Simulation summary

According to PW91, wurtzite MgO (P63mc) (on the lattice of ZnO) has a calculated band gap of 3.44 eV. Measurements on unstrained MgO (Fm-3m) find a band gap of 7.7 eV (direct, optical).
According to r2SCAN+D3(BJ), hexagonal TiTaSe4 (P-6m2, #187) has a calculated band gap of 0.00 eV.
According to PBEsol, rhombohedral Ti2Hf3N5 (R-3m, #166) (ε_[0001] = -1%, uniaxial) has a calculated band gap of 0.00 eV.
At the LDA level, orthorhombic ZnGaInO4 (Imma, #74) shows a calculated band gap of 1.58 eV. As measured, ZnGaInO4 (R-3m) has a band gap of 3.5 eV (single crystal).
According to r2SCAN, monoclinic TaAlSr2O6 (C2/m, #12) has a calculated band gap of 4.16 eV.
According to LDA (VWN), wurtzite MgTe (ε_[1-100] = +3%, uniaxial) has a calculated band gap of 2.16 eV. Measurements on unstrained MgTe (β, wurtzite, P63mc) find a band gap of 3.49 eV (direct).
At the revTPSS level, Pb2TiReO6 (Fm-3m) shows a calculated band gap of 0.00 eV.
According to r2SCAN+rVV10, cubic Fe2Th (Fd-3m, #227) has a calculated band gap of 0.00 eV.
According to HSE06@PBE, fluorite CdF2 (-4.5% strain along [110], no Poisson relaxation) has a calculated band gap of 5.25 eV. As measured, unstrained CdF2 (Fm-3m) has a band gap of 7.8 eV (an indirect gap, at an unstated temperature).
According to PBE, cubic W2NbTa (F-43m, #216) has a calculated band gap of 0.00 eV.
According to TPSS, Na2PtO2 (Immm) (-2.4% biaxial strain in the (001) plane) has a calculated band gap of 1.62 eV.
According to HSE06@PBE, rhombohedral SnSi3 (R3m, #160) has a calculated band gap of 0.68 eV.
At the r2SCAN level, rhombohedral Ti2TaN3 (R32, #155) shows a calculated band gap of 0.00 eV.
At the HSE06@PBE level, Zn6STe5 (Cm) (+2% biaxial strain in the (010) plane) shows a calculated band gap of 1.36 eV.
At the HSE06@PBE level, tetragonal AlGa2N3 (I-4m2, #119) shows a calculated band gap of 3.76 eV. As measured, AlGa2N3 (alloy, P63mc) has a band gap of 4.09 eV (film, photoluminescence peak).
At the PBE0@PBE level, orthorhombic SnGeO4 (Cmmm, #65) (strained +1.5% in shear between [010] and [001]) shows a calculated band gap of 3.07 eV.
According to HSE06, trigonal YLaO3 (P3m1, #156) has a calculated band gap of 5.55 eV.
According to PBEsol, orthorhombic CrMo2TiB4 (Amm2, #38) (+1% equibiaxial strain in (100)) has a calculated band gap of 0.00 eV.
According to PBE, tetragonal CaBr2 (P42/mnm, #136) (in the CaCl2 lattice) has a calculated band gap of 4.35 eV.
According to PBE, Pd2Si (P63/mmc) (at 10 GPa) has a calculated band gap of 0.00 eV. Experimentally, Pd2Si (P-62m) at ambient pressure has a band gap of 0 eV (a metal, no gap).
At the HSE03 level, orthorhombic SnPbO3 (Amm2, #38) (ε_[001] = -3%, uniaxial) shows a calculated band gap of 2.28 eV. Experiment gives unstrained SnPbO3 (Fd-3m) a band gap of 2.8 eV (powder, UV-vis diffuse reflectance).
According to HSE06, orthorhombic SiC2O6 (C222, #21) has a calculated band gap of 8.68 eV.
At the PBE+D4 level, trigonal Ga3InN4 (P3m1, #156) (ε_[0001] = -2%, uniaxial) shows a calculated band gap of 0.82 eV. Measurements on Ga3InN4 (alloy, P63mc) find a band gap of 2.55 eV (film, 105 nm, 295 K, optical transmission).
At the LDA level, trigonal W2SSe3 (P3m1, #156) (-2.4% equibiaxial strain in (0001)) shows a calculated band gap of 0.91 eV.
At the rSCAN level, hexagonal BaLiAs (P-6m2, #187) shows a calculated band gap of 0.90 eV.
At the TPSS level, stannite CoCu2SiS4 (under an applied pressure of 2.5 GPa) shows a calculated band gap of 0.00 eV.
At the PBEsol0 level, cubic Li3Bi (Fm-3m) (-1.5% uniaxial strain along [111]) shows a calculated band gap of 1.32 eV. Experimentally, unstrained Li3Bi (Fm-3m) has a band gap of 0.7 eV (thermal gap).
According to PBEsol, cubic TiHf3N4 (Pm-3m, #221) (+1.5% equibiaxial strain in (001)) has a calculated band gap of 0.00 eV.
According to HSE06, TiSi3O8 (P-3m1) (P3m1 order with 20% unlike pairs) has a calculated band gap of 4.81 eV.
At the PBE level, rhombohedral AlGa2InO6 (R3, #146) (-0.5% equibiaxial strain in (0001)) shows a calculated band gap of 2.48 eV.
At the HSE06@PBE level, orthorhombic Ta2O5 (Pmm2, #25) (+2% equibiaxial strain in (001)) shows a calculated band gap of 3.65 eV. In experiments on unstrained Ta2O5 (phase not stated), the band gap is 4.0 eV.
According to HSE06@PBE, trigonal Al5GaSb6 (P3m1, #156) has a calculated band gap of 1.27 eV.